Computed values

## Ga2Al2NP3 (Pm)
HSE06+D3(BJ) results
remark: doubtful: it includes the strain energy of another functional's geometry
configurational energy (C2 ordering taken as zero): 0.848 meV atom⁻¹

## ordered YTa0.5Nb0.5O4 (P2)
MACE-MPA-0 (machine-learned potential) results
G_VRH: 61.56 GPa
modulus of elasticity (Hill average): 160.8 GPa
Poisson's ratio νH in the Hill approximation: 0.306
longitudinal acoustic velocity (polycrystalline average): 5.907 km/s
transverse sound velocity vt of the polycrystalline aggregate: 3.124 km/s
elastic-constant Debye temperature TD: 445.4 K

## CoAu2Cu (C2/m), shear strain of +4.5% between the [100] and [010] directions
DFT (PBEsol) results
net magnetic moment μ: 0.44 Bohr magnetons per atom

## Ba2AgO6I (Fm-3m), at 9 GPa
HSE06 hybrid DFT results
computed electronic band gap: 0.90 eV

## Ca2TiSnO6 (P4/mmm), constrained to the Pb2TiSnO6 lattice
r2SCAN meta-GGA results
remark: doubtful
average electron effective mass: 0.73 m_0

## Lu3NiGa5 (P-62m), -1% uniaxial strain along [0001]
MACE-MPA-0 (machine-learned potential) results
strain energy per atom: 0.641 meV atom⁻¹
σ_uniaxial (tensile > 0): -1.106 GPa

## ordered PbS0.5Se0.25Te0.25 (Pm)
rev-vdW-DF2 results
density: 7.675 g/cm^3
mean nearest-neighbour distance: 2.912 Å
a: 4.356 Å
lattice parameter b: 4.347 Å
unit-cell edge length c: 25.12 Å
β (conventional cell): 90.18 deg

## tungsten disulfide (P-3m1)
r2SCAN+rVV10 results
N(E) within ~0.2 eV of EF: 0.364 states/eV per atom

## Ba4HfZr3O12 (Im-3m)
PET-OMAD-S (machine-learned potential) results
atomic volume: 14.6 Å³/atom

## sodium metaphosphate (R3m)
GW (G₀W₀@PBE) results
computed electronic band gap: 5.90 eV

## Ag (Fm-3m)
DFT-LDA results
atomic volume: 16.0 Å³/atom
experiment: volume 17.06 Å³/atom (diffraction)

## AgMo3 (P4/mmm)
DFT (PBE) results
computed electronic band gap: 0.00 eV

## TiVMn (Imma), constrained to the ZrVMn lattice
DFT (PBE) results
N(E) within ~0.2 eV of EF: 0.672 states/eV per atom

## cubic perovskite lead hafnate
PET-MAD-S 1.6 (machine-learned potential) results
frequency of the lowest Γ-point optical mode (negative values denote imaginary frequencies): -134.2 cm⁻¹

## TaVN2 (P-6), +2% (0001) biaxial strain, out-of-plane dimension fixed
DFT (PBE) results
mean nearest-neighbour distance: 2.023 Å
shortest center-to-vertex distance in the V coordination polyhedron: 1.953 Å
maximum first-shell bond length around vanadium: 2.147 Å

## ordered Sn0.25Ge0.75 (P3m1)
LAK results
remark: doubtful: it includes the strain energy of another functional's geometry
E_form: 0.10 eV/atom

## diamond (carbon), shear strain of +3.6% between the [110] and [001] directions
PBEsol0 results
computed electronic band gap: 5.85 eV
experiment: unstrained C (diamond, Fd-3m): band gap 5.5 eV (bulk)

## AuCuO4 (Amm2)
DFT-LDA results
N(E) within ~0.2 eV of EF: 0.571 states/eV per atom

## ordered In0.5Al0.5Bi (P-4m2)
revPBE results
atomic volume: 37.3 Å³/atom

## PtNi5 (Cmmm), ε = +2% along [001], all other strain components zero
BLYP results
net magnetic moment μ: 0.61 Bohr magnetons per atom

## Sr3FeMoO7 (I4mm)
DFT (PBE) results
remark: doubtful
E_form: -2.36 eV/atom

## HfMn6Sn6 (P6/mmm), under biaxial strain of +1.5% in the (0001) plane
DFT (PBE) results
atomic volume: 17.8 Å³/atom

## ordered In0.5Ga0.5N (P3m1), under biaxial strain of +1.5% in the (0001) plane
DFT (PBEsol) results
a: 3.404 Å
unit-cell edge length c: 16.35 Å
density: 6.452 g/cm^3
mean nearest-neighbour distance: 2.013 Å
shortest center-to-vertex distance in the Ga coordination polyhedron: 1.928 Å
maximum first-shell bond length around gallium: 2.046 Å

## TiNbO4 (Cmmm)
DFT (PBE) results
E_form: -2.79 eV/atom

## CaZn5O6 (R3)
RPBE+D3 results
computed electronic band gap: 1.33 eV

## beta-germanium nitride, P63 before optimization
HSE06 hybrid DFT results
computed minimum direct energy gap: 3.368 eV

## V4InC3 (P6_3/mmc), under biaxial strain of +3% in the (0001) plane
PET-OMAD-S (machine-learned potential) results
atomic volume: 11.2 Å³/atom

## ordered GaAs0.75P0.25 (Pmm2)
GFN1-xTB (tight binding) results
atomic volume: 23.6 Å³/atom

## HgInGaSe4 (Aem2), at 0.5 gigapascals
HSE06@PBE results
computed electronic band gap: 1.08 eV

## Na2KBiF6 (Fm-3m)
PET-MAD-S 1.6 (machine-learned potential) results
atomic volume: 20.7 Å³/atom

## MnFe2 (Cmmm), +1.5% biaxial strain in the (001) plane
revPBE results
net magnetic moment μ: 1.80 Bohr magnetons per atom

## gold(I) iodide (P4_2/ncm), under biaxial strain of +4.5% in the (001) plane
GW (G₀W₀@PBE) results
computed electronic band gap: 2.62 eV